Computed values

## anatase-type ZrO₂, at 12 GPa
DFT-HSE06 results
computed smallest direct gap: 5.923 eV
experimental value: ZrO2 (monoclinic, P21/c) at ambient pressure: smallest direct gap = 5.3 eV (electron energy loss spectroscopy)

## Y₃AsTe₂ [P3̄m1], +1.5% biaxial strain in the (0001) plane
HISS+SOC results
density of states within about 0.2 eV of the Fermi level: 0.381 states/eV per atom
energy relative to the unstrained cell: 4.190 meV/atom
mean in-plane stress, positive in tension: 1.596 GPa

## SnSTe [P63mc], +2% uniaxial strain along [1-100]
HSE06+D3(BJ) results
density of states within about 0.2 eV of the Fermi level: 0.098 states/eV per atom
energy relative to the unstrained cell: 2.146 meV/atom
uniaxial stress, positive in tension: 1.422 GPa

## 3R-NbSe₂ [R3m]
rVV10 results
lowest optical phonon at the zone centre (negative if imaginary): 123.2 cm⁻¹